DFT results

CaPd2P2 [I4/mmm], neutral P vacancy, 25-atom cell
functional: r²SCAN
DOS within ~0.4 eV of E$_F$: 0.393 states/eV per atom

HfVN$_2$ [P-6m2, no. 187], neutral Hf interstitial, 32-atom cell, from the pure elements
functional: r²SCAN
E$_f$: 5.2 eV

MnSb (manganese antimonide) [P6$_3$/mmc, no. 194], (10-10) facet, 10.3 Å film
functional: GGA-PBEsol
E$_{vac}$ − E$_F$: 4.6 eV

Ga$_2$AlP$_2$As [Cm, no. 8]
functional: GGA-PBEsol
remark: doubtful
CBM effective mass: 0.36 m_e

trigonal Te [P3221], (0001) surface, 4.0 Å film
functional: GGA-PBEsol
mean nearest-neighbor separation: 2.588 Å
distance between the top and bottom atomic planes of the slab: 1.572 Å
shortest interatomic distance: 2.588 Å

Mg$_2$Zn$_4$S$_3$Se$_3$ [P3m1, no. 156], Al-on-Zn substitution (site 2 of 4), 1 in 12
functional: GGA-PBEsol
energy of substitution: 0.8 eV

HfZr2TiSi4 [Pm]
functional: rVV10
DOS within ~0.4 eV of E$_F$: 0.343 states/eV per atom

CdZn$_5$S$_3$Te$_3$ [P3m1, no. 156], Bi-on-Te substitution (next to 1 Cd and 3 Zn), 1 in 9
functional: MACE-MPA-0 (machine-learned potential)
energy of substitution: 1.5 eV

LiZn, slab cut parallel to the (001) plane, about 7 Å thick
functional: WC
calculated band gap: 0.0 eV

PdPb$_2$ [I4/mcm, no. 140], (101) facet, 8.9 Å film
functional: r²SCAN
E$_{vac}$ − E$_F$: 4.0 eV

WMoTe$_4$ [Cm, no. 8], free-standing 2D crystal, 1 layer
functional: HSE06@PBE
calculated smallest valence-to-conduction band gap at the same k-point: 1.674 eV

CdHgSe$_2$ [Pmn2$_1$, no. 31]
functional: PET-MAD-S 1.6 (machine-learned potential)
average volume per atom: 29 Å³/atom

AlBAs$_2$ [R3m, no. 160], (11-20) facet, 5.6 Å film
functional: GGA-PBE
mean nearest-neighbor separation: 2.168 Å
distance between the top and bottom atomic planes of the slab: 4.517 Å
shortest interatomic distance: 2.059 Å

CoB (cobalt monoboride), slab cut parallel to the (100) plane, about 8 Å thick, with Ni for the outermost Co
functional: DFT-LDA
DOS within ~0.2 eV of E$_F$: 0.433 states/eV per atom

TiW$_3$Al$_2$C$_2$ [P3m1, no. 156], (11-20) facet, 7.5 Å film
functional: GGA-PBEsol
DOS within ~0.2 eV of E$_F$: 0.615 states/eV per atom

orthorhombic germanium monosulfide [Pnma, no. 62], free-standing 2D crystal, 1 layer
functional: rev-vdW-DF2
calculated smallest valence-to-conduction band gap at the same k-point: 1.662 eV
measured: bulk GeS (Pnma): smallest direct gap 1.7 eV (single crystal, 20 K, photoreflectance)